DFT results

Task: estimate the r2SCAN result for CdZnSi₂O₆ in R3, No. 146 ((0001)-plane biaxial strain: +1.5%).
Answer: mean electron mass 0.33 m_e

Task: estimate the PBE result for RbCdF3 in Pm-3m (on the lattice of CsCdF3).
Answer: mean electron mass 0.43 m_e

Q: What does PBE give for Cu2FeGeS4 in I-42m (+0.8% uniaxial strain along [001]) (remark: not the ground state)?
A: The net moment is 0.49 μB/atom.

Q: What does RPBE give for In3GaO6 in R3?
A: The mean electron mass is 0.18 m_e.

Task: estimate the r2SCAN result for MnFe₃B₄ in Pm, No. 6 ((001)-plane biaxial strain: +2%).
Answer: net moment 0.97 μB/atom

Q: What does WC give for InAlO3 in R3m?
A: The computed smallest direct gap is 1.332 eV.

Task: estimate the vdW-DF-cx result for CoAgNi in P3m1, No. 156 (remark: doubtful).
Answer: volume 12.9 Å³/atom

Q: What does SevenNet-l3i5 (machine-learned potential) give for Au₂CuGe₃ in P-3m1, No. 164?
A: The lowest optical phonon at the zone centre (negative if imaginary) is 21.54 cm⁻¹.

Task: estimate the LDA result for Ga₇CCl₁₂ in R-3, No. 148 (under 2 GPa).
Answer: volume 18.9 Å³/atom

Q: What does PW91 give for FeCo in Pm-3m, No. 221 (fixed TiCo cell)?
A: The net moment is 2.34 μB/atom.
In experiments on unstrained FeCo (Pm-3m), the saturation moment per atom is 2.42 μB (ordered alloy).

Q: What does PBEsol give for SnGe₂Te₃ in P-3m1, No. 164 ((0001)-plane biaxial strain: -1%)?
A: The strain normal to the (0001) plane is 0.875 %.

Task: estimate the PBE+D3 result for Al₄P₃As in Cm, No. 8.
Answer: hole mass (harmonic mean over directions) 0.314 m_e

Task: estimate the LDA result for GeSSe in P3m1, No. 156 (uniaxial ε_[11-20] = +2%, ε_⊥ = 0).
Answer: density of states within about 0.2 eV of the Fermi level 0.213 states/eV per atom, energy relative to the unstrained cell 3.192 meV/atom and uniaxial stress, positive in tension 2.499 GPa

Q: What does PBE give for Sn₂Si₃Ge₅ in R3m, No. 160 (+0.75% [0001] uniaxial strain)?
A: The mean transverse strain is -0.129 %.

Q: What does BLYP give for WMoNi₅Ir in Amm2, No. 38 (fixed WMoRu₅Ir cell)?
A: The density of states within about 0.2 eV of the Fermi level is 1.040 states/eV per atom.

Task: estimate the PBEsol result for BaMn₂Bi₂ in I4/mmm, No. 139.
Answer: density 8.104 g/cm³, mean distance to the nearest neighbour 2.926 Å, lattice constant a 4.387 Å, lattice constant c 14.16 Å and mean distance from the Bi site to its 4 nearest neighbours 2.751 Å
When it is measured, a = 4.49, c = 14.687 Å (ThCr2Si2-type tetragonal, 300 K, powder XRD).

Task: estimate the PBEsol result for D022 TiAl3 in I4/mmm (-3% biaxial strain in the (001) plane).
Answer: volume 14.9 Å³/atom

Task: estimate the PBE result for PbIn₂ZrO₆ in R32, No. 155 (under 3 GPa).
Answer: computed band gap 1.82 eV

Task: estimate the PBE result for Ga₃Al in P4/mmm, No. 123 (remark: doubtful).
Answer: mean Fermi velocity 11.46 10⁵ m/s

Task: estimate the HSE06 result for beta-NaS (-0.5% [0001] uniaxial strain).
Answer: computed smallest direct gap 2.391 eV

Task: estimate the PBEsol result for In3AlGa2P6 in P31m (+2% biaxial strain in the (0001) plane).
Answer: hole mass (harmonic mean over directions) 0.215 m_e, energy relative to the unstrained cell 8.765 meV/atom and mean in-plane stress, positive in tension 2.982 GPa

Q: What does PET-OMat-S (machine-learned potential) give for tetragonal BaO₂?
A: The volume is 17.3 Å³/atom.
When BaO2 (I4/mmm) is measured, the volume is 16.33 Å³/atom (diffraction).

Q: What does PBEsol give for PVO₄ in Cmmm, No. 65 ((001)-plane biaxial strain: +2.4%)?
A: The net moment is 0.00 μB/atom.

Task: estimate the PET-OMat-S (machine-learned potential) result for Zn6SSe3Te2 in P3m1 (remark: without LO-TO splitting).
Answer: top optical phonon 297 cm-1

Task: estimate the TPSS result for Ba₂TiPbO₆ in Amm2, No. 38.
Answer: computed band gap 0.84 eV

Q: What does HSE06 give for GaN in P6₃/mmc, No. 194?
A: The computed band gap is 2.64 eV.
Experimentally, GaN (wurtzite, P63mc) has a band gap of 3.5 eV (300 K).

Q: What does PBEsol give for B1 LiCl ((111)-plane biaxial strain: +2%)?
A: The volume is 16.7 Å³/atom.
As measured, unstrained LiCl (Fm-3m) has a volume of 17.00 Å³/atom (diffraction).

Q: What does PBE+D3(BJ) give for In₂NAs in Pmn2₁, No. 31 ((001)-plane biaxial strain: +3.6%) (remark: doubtful)?
A: The energy relative to the unstrained cell is 21.68 meV/atom.

Q: What does PET-OMAD-S (machine-learned potential) give for GeTaCSn in P3m1, No. 156 (remark: without LO-TO splitting)?
A: The top optical phonon is 674 cm-1.

Task: estimate the PET-OMAD-S (machine-learned potential) result for SrHfMo₂P₆ in Pma2, No. 28 ((001)-plane biaxial strain: +1%).
Answer: energy relative to the unstrained cell 2.353 meV/atom and mean in-plane stress, positive in tension 2.174 GPa

Q: What does PBE give for TiWIr₃Ni₃ in Pmm2, No. 25?
A: The density of states within about 0.2 eV of the Fermi level is 0.576 states/eV per atom.

Task: estimate the PBE result for Fe₂₁In₂P₆ in Fm-3m, No. 225.
Answer: energy of formation -0.22 eV/atom